DFT results

CoFeN2 in P-4m2 by PBEsol → density of states within about 0.2 eV of the Fermi level 0.629 states/eV per atom, mean Fermi velocity 3.373 10⁵ m/s
Ca4ZnO5 in I4/mmm by LDA → volume 12.5 Å³/atom
ScHf2Nb in Pmm2, -3% biaxial strain in the (001) plane by PBEsol → calculated band gap 0.00 eV
Ba2Pt5Pd5 in Cmmm, (001) in-plane biaxial strain of -2.25%, no out-of-plane cell relaxation by LDA → density of states within about 0.4 eV of the Fermi level 0.695 states/eV per atom
orthorhombic tridymite (silicon dioxide) in C222_1, [100] axis strained uniaxially by -0.5% by MACE-MPA-0 (machine-learned potential) → energy relative to the unstrained cell 0.084 meV/atom, uniaxial stress, positive in tension -0.327 GPa
BaAg2ZrTe4 in Cmm2 by PBE → bulk modulus 18 GPa
GaAl3N4 in P-43m by GW (G0W0 from PBE) → calculated band gap 4.75 eV [measured: Al0.75Ga0.25N (alloy, wurtzite, P63mc): band gap 5.25 eV (film, 300 K, deep-UV photoluminescence)]
TlGeI3 in R3m, [0001] axis strained uniaxially by +0.8% by GLLB-SC → calculated band gap 1.63 eV
TaInSe2 in P-6m2 by optB88-vdW → density of states within about 0.2 eV of the Fermi level 0.444 states/eV per atom, mean Fermi velocity 4.471 10⁵ m/s
W2MoGeSi5 in Cm, (001) in-plane biaxial strain of +1.5%, no out-of-plane cell relaxation by PBE → calculated band gap 0.00 eV
KNa2SbCl6 in P4/m by PBE → formation energy -1.37 eV/atom
ZrTi2NiSi4 in Pm by PET-OMat-S (machine-learned potential) → volume 15.0 Å³/atom
In3ScO6 in R3, -3% (0001) biaxial strain by PBEsol → calculated smallest direct gap 2.119 eV
2H-CuAlO2 in P63/mmc, -1.2% biaxial strain in the (0001) plane by r2SCAN → lowest optical phonon at the zone centre (negative if imaginary) 77.23 cm⁻¹, mean electronic relative permittivity 5.331 [measured: unstrained CuAlO2 (R-3m): electronic permittivity 3.6 (single crystal, along c, refractive index from interference fringes)]
molybdenum(IV) sulfide (MoS2), isolated sheet, +1% uniaxial strain along the shortest lattice vector, other dimensions fixed by LDA → lowest optical phonon at the zone centre (negative if imaginary) 288.0 cm⁻¹
InBNSb in P3m1, in the unit cell of InBNAs by SCAN → density of states within about 0.2 eV of the Fermi level 0.087 states/eV per atom